First-principles data

WMoAl10 (P312), +1.5% strain along [1-100], no Poisson relaxation by LDA → density of states within about 0.4 eV of the Fermi level 0.185 states/eV per atom, energy relative to the unstrained cell 2.553 meV/atom, uniaxial stress, positive in tension 3.656 GPa
Ti5NbC3N3 (Cm), uniaxial strain ε = -0.8% along [100] by MS2 → density of states within about 0.4 eV of the Fermi level 0.318 states/eV per atom
PdO8ICl (R3), in the NiO8ICl lattice by r²SCAN+rVV10 (remark: doubtful) → density of states within about 0.4 eV of the Fermi level 0.488 states/eV per atom
CuInIr4O8 (F-43m), +2.4% strain along [110], no Poisson relaxation by LDA → density of states within about 0.4 eV of the Fermi level 0.376 states/eV per atom
β-Fe2PO5 by r²SCAN → density of states within about 0.4 eV of the Fermi level 0.136 states/eV per atom, largest spin moment on one atom 3.900 μB [lab value: Fe2PO5 (Pnma): ordered moment 4.22 μB (for Fe, the larger of two iron sites, at 12.1 K)]
TaW2MoSe8 (P-6m2) by SCAN → density of states within about 0.4 eV of the Fermi level 0.194 states/eV per atom
CoNiSi4 (R-3m), +3% biaxial strain in the (10-10) plane, other dimensions held by PBE → density of states within about 0.4 eV of the Fermi level 0.259 states/eV per atom, energy relative to the unstrained cell 24.46 meV/atom, mean in-plane stress, positive in tension 9.224 GPa
Ca5Ge3H (I4/mcm), under +6.75% shear between [100] and [001] by PBE (remark: doubtful) → density of states within about 0.4 eV of the Fermi level 0.423 states/eV per atom
Ru4PdNi3Si4 (Pm), uniaxial strain ε = -1% along [010] by PBEsol → density of states within about 0.4 eV of the Fermi level 0.715 states/eV per atom, energy relative to the unstrained cell 1.042 meV/atom, uniaxial stress, positive in tension -2.627 GPa
Pd2Au7Sn3 (P3m1), in the Pd2Co7Sn3 lattice by PBEsol → density of states within about 0.4 eV of the Fermi level 0.265 states/eV per atom
Hg8Te3Se2S3 (P4mm) by LDA → density of states within about 0.4 eV of the Fermi level 0.447 states/eV per atom
Nb5Ge3 (I4/mcm), +2% biaxial strain parallel to (001) by SCAN → density of states within about 0.4 eV of the Fermi level 0.419 states/eV per atom
WSiO4 (Pnc2) by r²SCAN → density of states within about 0.4 eV of the Fermi level 0.321 states/eV per atom
Sb (P4/mmm) by r²SCAN+D3(BJ) → density of states within about 0.4 eV of the Fermi level 0.479 states/eV per atom
ReMo3S8 (Imm2) by r²SCAN+rVV10 → density of states within about 0.4 eV of the Fermi level 0.236 states/eV per atom
W2SO9 (Cmmm) by RPBE (remark: doubtful) → density of states within about 0.4 eV of the Fermi level 0.171 states/eV per atom
TaHf7Si8 (Pmmm) by r²SCAN → density of states within about 0.4 eV of the Fermi level 0.453 states/eV per atom
W3ReSe8 (P-6m2) by optB86b-vdW → density of states within about 0.4 eV of the Fermi level 0.254 states/eV per atom, largest spin moment on one atom 0.001 μB
K2NiF4-type Sr2MoO4 by PBE+U → density of states within about 0.4 eV of the Fermi level 0.344 states/eV per atom
VSnSe4 (P2/m) by optB86b-vdW → density of states within about 0.4 eV of the Fermi level 0.560 states/eV per atom, largest spin moment on one atom 0.924 μB
NbO2 (Pbcn) by PBE → density of states within about 0.4 eV of the Fermi level 0.573 states/eV per atom
Zr2CN (R-3m) by PBE → density of states within about 0.4 eV of the Fermi level 0.251 states/eV per atom
Ir2Ni6GeSi7 (Pm), +1% biaxial strain parallel to (001) by LDA → density of states within about 0.4 eV of the Fermi level 0.275 states/eV per atom
GaTaC2 (P3m1) by revPBE → density of states within about 0.4 eV of the Fermi level 0.279 states/eV per atom